crystal  space group  system  functional  remark  result  measured
alpha-La2O9W2  -  -  HISS  -  calculated largest Eg near the Fermi energy 5.379 eV; calculated highest occupied to lowest unoccupied eigenvalue gap 5.379 eV  -
AlIn3O8Zn2  #166  cadmium-on-indium substitution, 1-in-6 replacement  DD-r2SCANH  -  calculated largest Eg near the Fermi energy 2.513 eV; calculated highest occupied to lowest unoccupied eigenvalue gap 0.000 eV; total spin moment per cell 1 Bohr magnetons; maximum local spin moment 0.192 Bohr magnetons  -
Ga3AlSeTe5  Cm  S substituting for Se, 1 in 5  hybrid DFT (HSE06)  -  calculated largest Eg near the Fermi energy 1.273 eV; calculated highest occupied to lowest unoccupied eigenvalue gap 1.273 eV  -
Ba2CaCr2O6  #139  neutral vacancy on the chromium sublattice, simulation box of 44 atoms  hybrid DFT (HSE06)  doubtful  calculated largest Eg near the Fermi energy 1.761 eV  -
SrCaI4  P2/m  Te substituting for I (next to 1 Ca and 2 Sr), 1 in 16  DD-RSH-CAM  -  calculated largest Eg near the Fermi energy 2.713 eV; calculated highest occupied to lowest unoccupied eigenvalue gap 2.565 eV; total spin moment per cell 1 Bohr magnetons; maximum local spin moment 0.582 Bohr magnetons  -
MgS2SeZn2  #8  neutral vacancy on the magnesium sublattice, simulation box of 36 atoms  DFT (r2SCAN)  doubtful: the moment doesn't fit the electron count, so bands are partly filled on this k-mesh  calculated largest Eg near the Fermi energy 2.540 eV; calculated highest occupied to lowest unoccupied eigenvalue gap 0.000 eV  -
cubic perovskite O3SiSr  -  -  hybrid DFT (HSE06)  -  calculated largest Eg near the Fermi energy 4.771 eV; calculated highest occupied to lowest unoccupied eigenvalue gap 4.771 eV  -
BaNiO3  #186  zirconium-on-barium substitution, 1-in-6 replacement  HSE12  -  calculated largest Eg near the Fermi energy 2.403 eV; calculated highest occupied to lowest unoccupied eigenvalue gap 0.369 eV; total spin moment per cell 2 Bohr magnetons; maximum local spin moment 0.876 Bohr magnetons  -
As4Ga7P3  #146  cadmium-on-gallium substitution (site 3 of 3), 1-in-14 replacement  DFT (LDA)  -  calculated largest Eg near the Fermi energy 0.693 eV; calculated highest occupied to lowest unoccupied eigenvalue gap 0.000 eV  -
KNaPtTe2  #36  -  r2SCAN0  -  calculated largest Eg near the Fermi energy 2.501 eV; calculated highest occupied to lowest unoccupied eigenvalue gap 2.501 eV  -
Sr2OTe  Cmcm  Br substituting for Te, 1 in 8  hybrid DFT (HSE06)  -  calculated largest Eg near the Fermi energy 2.105 eV; calculated highest occupied to lowest unoccupied eigenvalue gap 0.000 eV  -
wurtzite CdTe  P63mc  Zr substituting for Cd, 1 in 18  hybrid DFT (HSE06)  -  calculated largest Eg near the Fermi energy 1.401 eV; maximum local spin moment 1.220 Bohr magnetons  CdTe (P63mc): band gap = 1.47 eV (film, UV-Vis absorption)
Cd3S2Se4Zn3  #6  -  hybrid DFT (HSE06)  doubtful: the k-mesh, or the interpolation on it, may be too coarse  calculated largest Eg near the Fermi energy 1.756 eV  -
GaInSSe  #31  neutral vacancy on the gallium sublattice, simulation box of 32 atoms  hybrid DFT (HSE06)  -  calculated largest Eg near the Fermi energy 0.901 eV; calculated highest occupied to lowest unoccupied eigenvalue gap 0.000 eV  -
Ba4O10Zr3  #139  sodium-on-barium substitution (9-fold site), 1-in-8 replacement  HISS  -  calculated largest Eg near the Fermi energy 5.265 eV; calculated highest occupied to lowest unoccupied eigenvalue gap 0.000 eV; total spin moment per cell 1 Bohr magnetons; maximum local spin moment 0.165 Bohr magnetons  -
GaHRbSb  #156  -  DFT-PBEsol  -  calculated largest Eg near the Fermi energy 0.693 eV; calculated highest occupied to lowest unoccupied eigenvalue gap 0.693 eV  -
Cu2I4Zn  #121  -  HISS  -  calculated largest Eg near the Fermi energy 3.597 eV; calculated highest occupied to lowest unoccupied eigenvalue gap 3.597 eV  Cu2I4Zn (I-42m): band gap = 3.1 eV (film, optical absorption)
BaIrO6Pd  #149  neutral hydrogen interstitial, simulation box of 27 atoms  r2SCAN+rVV10  -  calculated largest Eg near the Fermi energy 0.232 eV; calculated highest occupied to lowest unoccupied eigenvalue gap 0.232 eV  -
O8Sr6Ti  #225  -  DFT (r2SCAN)  -  calculated largest Eg near the Fermi energy 3.729 eV; calculated highest occupied to lowest unoccupied eigenvalue gap 3.729 eV  -
Br5Cs2Tl3  #12  -  hybrid DFT (HSE06)  -  calculated largest Eg near the Fermi energy 3.761 eV; calculated highest occupied to lowest unoccupied eigenvalue gap 3.761 eV  -
ordered Hg0.5Zn0.5Te  #122  antimony-on-tellurium substitution, 1-in-16 replacement  vdW-DF-cx  -  calculated largest Eg near the Fermi energy 0.363 eV; calculated highest occupied to lowest unoccupied eigenvalue gap 0.000 eV  -
Cd2S3Se3Zn4  #25  -  r2SCAN+SOC  -  calculated largest Eg near the Fermi energy 1.536 eV; calculated highest occupied to lowest unoccupied eigenvalue gap 1.536 eV  -
AgF6KSi  #149  -  BEEF-vdW  -  calculated largest Eg near the Fermi energy 3.398 eV; calculated highest occupied to lowest unoccupied eigenvalue gap 3.398 eV  -
I2O7Ti  #36  selenium-on-oxygen substitution (site 1 of 4), 1-in-28 replacement  hybrid DFT (HSE06)  -  calculated largest Eg near the Fermi energy 2.173 eV; calculated highest occupied to lowest unoccupied eigenvalue gap 2.173 eV  -
Cs3SnPSe7  P-1  neutral Cs vacancy (9-fold site), 24-atom cell  hybrid DFT (HSE06)  -  calculated largest Eg near the Fermi energy 1.696 eV; calculated highest occupied to lowest unoccupied eigenvalue gap 0.569 eV; total spin moment per cell 1 Bohr magnetons; maximum local spin moment 0.362 Bohr magnetons  undoped Cs3SnPSe7 (triclinic, P-1): band gap = 2.09 eV
Al3Ga5S4Se4  #156  tellurium-on-sulfur substitution (site 1 of 4), 1-in-12 replacement  HSE06+D3(BJ)  -  calculated largest Eg near the Fermi energy 1.577 eV; calculated highest occupied to lowest unoccupied eigenvalue gap 1.577 eV  -
HfMg3N6Ti2  #12  neutral vacancy on the magnesium sublattice (site 1 of 2), simulation box of 48 atoms  hybrid DFT (HSE06)  -  calculated largest Eg near the Fermi energy 1.702 eV; calculated highest occupied to lowest unoccupied eigenvalue gap 0.000 eV  -
Cd2Se3Zn  #44  arsenic-on-selenium substitution (next to 2 Cd and 2 Zn), 1-in-15 replacement  DFT (r2SCAN)  -  calculated largest Eg near the Fermi energy 1.079 eV; calculated highest occupied to lowest unoccupied eigenvalue gap 0.000 eV  undoped Cd2Se3Zn (alloy, P63mc): band gap = 1.99 eV (295 K, photoluminescence)
Pb4SnS5  C2/m  neutral Pb vacancy (site 1 of 2), 30-atom cell  hybrid DFT (HSE06)  -  calculated largest Eg near the Fermi energy 0.905 eV; calculated highest occupied to lowest unoccupied eigenvalue gap 0.905 eV  undoped Pb0.8Sn0.2S (alloy, Pnma): band gap = 1.22 eV (295 K, diffuse reflectance)
Cu2GaInS4  #121  -  TPSS  -  calculated largest Eg near the Fermi energy 0.366 eV; calculated highest occupied to lowest unoccupied eigenvalue gap 0.366 eV  -
Ga6AlSb7  R3  neutral Al-on-Ga antisite (site 2 of 2), 28-atom cell  PBE0  -  calculated largest Eg near the Fermi energy 1.790 eV; calculated highest occupied to lowest unoccupied eigenvalue gap 1.790 eV  -
Ba2Nb2O7  #12  strontium-on-barium substitution, 1-in-6 replacement  hybrid DFT (HSE06)  -  calculated largest Eg near the Fermi energy 5.865 eV; calculated highest occupied to lowest unoccupied eigenvalue gap 5.865 eV  -